carbon ditelluride (CTe2) [#60] / DFT (r2SCAN) / calculated band gap 1.19 eV
Ca2Ti2SnO8 [#12] / r²SCAN+D3(BJ)-ATM / V/N 12.8 Å3/atom
Ni2AuCuSn4 [#149] / HSE12s / calculated band gap 0.00 eV
fcc titanium / DFT (PBEsol) / V/N 16.7 Å3/atom [measured: Ti (P63/mmc): volume 17.66 Å³/atom (diffraction)]
AlB4As5 [Imm2] / MACE-MPA-0 (machine-learned potential) (remark: without LO-TO splitting) / highest-frequency Γ mode without LO–TO splitting 495 cm⁻¹
Ti2GaC MAX phase [#194], uniaxial [0001] strain of +2.4% / MS-PBEl / N(E) within ~0.2 eV of E_F 0.333 states/eV per atom / ΔE vs. the undeformed cell 5.660 meV per atom / axial stress under uniaxial loading (tensile positive) 5.003 GPa
delafossite silver aluminum oxide [#166] / DFT (r2SCAN) / calculated direct gap E_g,dir 3.355 eV
CsY2TlSe4 [#187] / DFT (PBEsol) / V/N 29.5 Å3/atom
Cs2AgSiBr5Cl [#107] / DFT (PBEsol) / lowest Γ-point phonon frequency excluding acoustic modes (imaginary reported as negative) 36.76 cm⁻¹
Yb2NiPdSb2 [#115] / SevenNet-l3i5 (machine-learned potential) / lowest Γ-point phonon frequency excluding acoustic modes (imaginary reported as negative) 45.61 cm⁻¹
ordered Cd0.75Zn0.25S0.25Se0.75 [#156] / DFT (r2SCAN) / V/N 26.5 Å3/atom
ordered WSSe0.5Te0.5 [#156], biaxially strained by -3% in the (0001) plane / r²SCAN+D3(BJ) / (0001) out-of-plane strain 1.223 %
InScGe2O7 [#12] / BEEF-vdW / strong-absorption onset (α = 10 μm⁻¹) 4.048 eV / reflectivity R(λ = 589 nm) 11.68 % / RI at 589 nm 2.038 / absorption index k at 589 nm 0.000 / RI at 193 nm 2.038 / absorption index k at 193 nm 0.847
tantalum monocarbide (TaC) [#189], biaxially strained by -1% in the (10-10) plane / DFT (r2SCAN) / N(E) within ~0.2 eV of E_F 0.592 states/eV per atom / ΔE vs. the undeformed cell 2.009 meV per atom / average in-plane stress (tensile positive) -2.439 GPa
SrMn2Al9 [#191] / PET-OMat-S (machine-learned potential) (remark: doubtful: it relaxed to a cell whose proportions differ from the given one's by over 8%) / polycrystalline shear modulus in the Voigt-Reuss-Hill approximation 41.50 GPa / Hill-averaged Young's modulus 102.6 GPa / second-order elastic constant C11 135.7 GPa / second-order elastic constant C12 54.69 GPa / second-order elastic constant C13 45.30 GPa / second-order elastic constant C33 66.46 GPa
NaLa2TlS4 [P2/m] / PET-OMat-S (machine-learned potential) / lowest Γ-point phonon frequency excluding acoustic modes (imaginary reported as negative) 44.44 cm⁻¹
MgTi4N5 [#71] / rev-vdW-DF2 / N(E) within ~0.2 eV of E_F 0.323 states/eV per atom
C10H2I2O2S2 [#14], P = 6 GPa / HSE12 / calculated direct gap E_g,dir 0.918 eV / hole effective mass m_h* harmonically averaged over directions 1.050 m0
Ti3Se4 [#12], uniaxial [001] strain of +1.5% / DFT (PBEsol) / length of lattice vector a 13.32 Å / unit-cell edge length b 3.466 Å / length of lattice vector c 6.478 Å / crystallographic density D_x 5.793 g/cm^3 / mean nearest-neighbour distance 2.540 Å / shortest Ti–X distance (X in the first shell) 2.516 Å
SrBiF5 [#71] / DFT (r2SCAN) / hole effective mass m_h* harmonically averaged over directions 0.671 m0
ordered Mg0.5Zn0.5Rh2Ga [#123], 67% unlike-species pairs, P4/mmm ordering / DFT (r2SCAN) / V/N 13.6 Å3/atom
ordered Cs0.5Rb0.5VN2 [#216], biaxially strained by -2.4% in the (001) plane / DFT (r2SCAN) / V/N 17.5 Å3/atom
RbPtO6I [#163] / DFT (r2SCAN) / energy relative to the P312 ordering 0.004 meV per atom
IrNi3Ge2Si2 [#38] / DFT (r2SCAN) / crystallographic density D_x 9.244 g/cm^3 / mean nearest-neighbour distance 2.359 Å / length of lattice vector a 3.392 Å / unit-cell edge length b 6.284 Å / length of lattice vector c 9.603 Å / ⟨d⟩ from the Ir site to its 6 NNs 2.482 Å
LuCu2Si [Cmcm] / LDA (VWN) / N(E) within ~0.2 eV of E_F 0.418 states/eV per atom
Ca2C [Fm-3m] / DFT (r2SCAN) / bulk modulus B 57 GPa
PtNO2F6 [Cmmm] / DFT-LDA / N(E) within ~0.2 eV of E_F 0.728 states/eV per atom / near-E_F spin polarization -55.74 % / maximum local spin moment 0.418 μ_B
FrCu3S2 [P-3m1] / vdW-DF2 (remark: doubtful: it relaxed to a cell whose proportions differ from the given one's by over 8%; without LO-TO splitting) / highest-frequency Γ mode without LO–TO splitting 379 cm⁻¹
Ti3VC2P2 [P-3m1] / hybrid DFT (HSE06) / ΔH_f -1.09 eV/atom
Co4NiPt4Cu [#8] / hybrid DFT (HSE06) / N(E) within ~0.2 eV of E_F 0.339 states/eV per atom / near-E_F spin polarization -20.39 % / maximum local spin moment 2.306 μ_B
LaSc3Co4Ge2Si2 [#107] / v2-sregTM / N(E) within ~0.4 eV of E_F 0.726 states/eV per atom
In3Ga4P6As [#8], (100) in-plane biaxial strain of -2.25%, no out-of-plane cell relaxation / PET-MAD-S 1.6 (machine-learned potential) / ΔE vs. the undeformed cell 12.84 meV per atom / average in-plane stress (tensile positive) -4.193 GPa